Volume, by material and method

### LiPbP3O9 (P-1)
| source | value | notes |
|---|---|---|
| r²SCANh | 12.66 Å³/atom | calculated |
| r2SCAN | 12.71 Å³/atom | calculated |
| HSE06 | 13.11 Å³/atom | calculated |
| lab | 12.63 Å³/atom | diffraction |

### face-centered cubic Pr
| source | value | notes |
|---|---|---|
| r2SCAN | 36.6 Å³/atom | calculated |
| r²SCAN+rVV10 | 35.78 Å³/atom | calculated |
| lab | 34.37 Å³/atom | diffraction |

### Na2Fe(HPO3)2 (Pnma)
| source | value | notes |
|---|---|---|
| r²SCAN+U | 11.66 Å³/atom | calculated |
| lab | 11.67 Å³/atom | diffraction |

### KDy(C2O4)(SO4)·H2O (P21/c)
| source | value | notes |
|---|---|---|
| r²SCAN+rVV10 | 11.39 Å³/atom | calculated |
| lab | 12.27 Å³/atom | 273 K, diffraction |

### Gd2AlGe2 (C2/c)
| source | value | notes |
|---|---|---|
| PBE+U | 22.04 Å³/atom | calculated |
| r2SCAN | 21.66 Å³/atom | calculated |
| lab | 21.62 Å³/atom | diffraction |

### NH4(C2HO4)(C2H2O4)·2H2O (P-1)
| source | value | notes |
|---|---|---|
| r²SCAN+rVV10 | 8.35 Å³/atom | calculated |
| CHGNet 0.3.0+D3(BJ) (machine-learned potential) | 8.473 Å³/atom | calculated |
| rVV10 | 8.749 Å³/atom | calculated |
| lab | 9.01 Å³/atom | 298 K, diffraction |
| lab | 8.80 Å³/atom | 100 K, diffraction |

### orthorhombic PtSi (Pnma)
| source | value | notes |
|---|---|---|
| PBE | 15.37 Å³/atom | calculated |
| PBEsol | 14.89 Å³/atom | calculated |
| r2SCAN | 15.08 Å³/atom | calculated |
| lab | 14.95 Å³/atom | diffraction |
| lab | 14.79 Å³/atom | diffraction |

### NaCN2H (Pbcm)
| source | value | notes |
|---|---|---|
| r2SCAN | 11.56 Å³/atom | calculated |
| r²SCAN+rVV10 | 11.25 Å³/atom | calculated |
| PBE0 | 12 Å³/atom | calculated |
| lab | 11.86 Å³/atom | diffraction |

### Ce(HCO2)3 (R3m)
| source | value | notes |
|---|---|---|
| PET-OMat-S (machine-learned potential) | 10.88 Å³/atom | calculated |
| r²SCAN+U | 10.45 Å³/atom | calculated |
| PBEsol | 10.2 Å³/atom | calculated |
| lab | 10.49 Å³/atom | 296 K, diffraction |

### TmMgGa (P-62m)
| source | value | notes |
|---|---|---|
| r2SCAN | 21.59 Å³/atom | calculated |
| PBE | 21.98 Å³/atom | calculated |
| r²SCAN+rVV10 | 21.34 Å³/atom | calculated |
| lab | 21.75 Å³/atom | diffraction |

### La4Rh3 (I-43d)
| source | value | notes |
|---|---|---|
| r2SCAN | 25.94 Å³/atom | calculated |
| r²SCAN+rVV10 | 25.42 Å³/atom | calculated |
| PBE | 26.17 Å³/atom | calculated |
| lab | 25.70 Å³/atom | diffraction |

### C6H6CuN8O4 (P21/c)
| source | value | notes |
|---|---|---|
| r²SCAN+rVV10 | 9.85 Å³/atom | calculated |
| lab | 10.44 Å³/atom | 293 K, diffraction |

### VTe2 (C2/m)
| source | value | notes |
|---|---|---|
| r²SCAN+rVV10 | 25.88 Å³/atom | calculated |
| r2SCAN | 27.73 Å³/atom | calculated |
| lab | 24.47 Å³/atom | diffraction |

### beta-YF3-type SmF3
| source | value | notes |
|---|---|---|
| r2SCAN | 12.77 Å³/atom | calculated |
| lab | 13.00 Å³/atom | diffraction |

### C8H8N2Br2 (C2/m)
| source | value | notes |
|---|---|---|
| r²SCAN+rVV10 | 11.63 Å³/atom | calculated |
| lab | 12.27 Å³/atom | 295 K, diffraction |

### C20H8Cl4N2 (P21/c)
| source | value | notes |
|---|---|---|
| rVV10 | 11.56 Å³/atom | calculated |
| r²SCAN+D3(BJ) | 11.63 Å³/atom | calculated |
| CHGNet 0.3.0+D3(BJ) (machine-learned potential) | 11.52 Å³/atom | calculated |
| lab | 11.88 Å³/atom | 150 K, diffraction |